Computed values

Crystal; Space group; System; Method; Cell volume per atom [A^3/atom]; lab value
ordered Si0.5Ge0.5; P-6m2; uniaxial [11-20] strain of -0.8%; GFN1-xTB (tight binding); 23; -
K2Hg2BiSb; P-6m2; -; DFT (PBEsol); 35; -
Ag3Bi2SbS6; P-3m1; pressure: 3 GPa; DFT (PBE); 21; -
rosiaite-type CaSb2O6; -; -; DFT (PBEsol); 13; volume = 13.27 Å³/atom (294 K, diffraction)
LiBiO3; R-3c; -; MACE-MPA-0 (machine-learned potential); 12; -
CuGaSe2; Pmn21; +2% biaxial strain in the (100) plane; PET-MAD-S 1.6 (machine-learned potential); 23; unstrained CuGaSe2 (I-42d): volume = 21.76 Å³/atom (293 K, diffraction)
Pb2SnO4; P4_2/mbc; -; CHGNet 0.3.0 (machine-learned potential); 18; -
rock salt SnSe; Fm-3m; uniaxial [001] strain of +1.5%; PET-OMat-S (machine-learned potential); 28; unstrained SnSe (Fm-3m): volume = 27.27 Å³/atom (diffraction)
ordered In0.5Al0.5P; P-4m2; -; PW91; 24; -
Co2SiO4; Fd-3m; uniaxial [001] strain of +1%; rigid-ion Morse (force field); 10; unstrained Co2SiO4 (Pnma): volume = 10.54 Å³/atom (diffraction)
Ag3AsSe3; R3c; under biaxial strain of +2.25% in the (0001) plane; DFT (PBEsol); 22; unstrained Ag3AsSe3 (R3c): volume = 23.06 Å³/atom (diffraction)
AgAlZr2O6; P4/mmm; -; DFT (PBE); 13; -